Computed values

compound, symmetry, system, theory, remark, result, experimental value
Au3NaK2Sb2, "R-3m, #166", -, GGA-PBE, doubtful: the cell and its end members may not have kept one structure, "energy of mixing ΔE_mix (reference states: K3Au3Sb2 and Na3Au3Sb2, both in space group R-3m) 46.48 meV atom⁻¹", -
WRuN, P4/nmm, "(100) surface, 4.2 Å film", vdW-DF-C09, -, WF 4.5 eV, -
GaIn2P3, "Imm2, #44", "(100) face, film 4.0 angstroms in thickness", HSE06@PBE, -, ionization potential 5.8 eV, -
Si3P4, I-43d, "neutral P vacancy, 28-atom cell", revTPSS, "doubtful: the average over energy may be far from the value at the Fermi level itself, and can even change the other way", DOS near E_F (about ±0.4 eV) 0.291 states/eV per atom, -
TiNbAlC, P-6m2, "Sn substituting for Al (next to 6 Al and 6 Ti), 25% Sn", WC, -, DOS near E_F (about ±0.4 eV) 0.367 states/eV per atom, -
ilmenite-type MgGeO3, -, -, GGA-PBE, -, mass per unit volume 4.769 g/cc; average nearest-neighbor distance 1.921 Å; lattice constant a 5.011 Å; cell parameter along the c axis 13.93 Å; mean bond length at the Ge site for 6-fold coordination 1.933 Å, "density 4.97 g/cm³ (ilmenite), a = 4.937, c = 13.741 Å (298 K, X-ray powder diffraction)"
galena (PbS), Fm-3m, -, PET-OMat-S (machine-learned potential), -, compression modulus 49 GPa, "bulk modulus 62 GPa (cubic, polycrystal, 293 K)"
Mg2SSe, "P-4m2, #115", "P_Se center, 1 in every 8 substituted", mBJ, -, total spin magnetic moment of the cell 1 Bohr magnetons; largest on-site spin moment 0.359 Bohr magnetons, -
Bi2GeO5, "Cmc2_1, #36", "Sb_Ge center, 1 in every 4 substituted", r²SCAN, -, computed largest gap near E_F 1.347 eV; computed energy gap between occupied and unoccupied states 0.697 eV, "Bi2GeO5 (orthorhombic, Cmc21): optical gap 3.35 eV (powder, nanostructure, from absorption edge near 370 nm, nanosheet microflowers, UV-vis diffuse reflectance)"
NbTaAsP, "Imm2, #44", "(010) face, film 6.8 angstroms in thickness", GGA-PBEsol, -, surface energy 2.7 J/m², -
HgPb3SeTe3, "Amm2, #38", -, DFT-LDA, -, V/N 30 Å³/atom, -
TiZr2HfN2, "Amm2, #38", "(010) face, film 15.4 angstroms in thickness", GGA-PBE, -, average nearest-neighbor distance 2.178 Å; film thickness t from the outermost nuclear positions 14.35 Å; separation of the closest pair of atoms 2.110 Å, -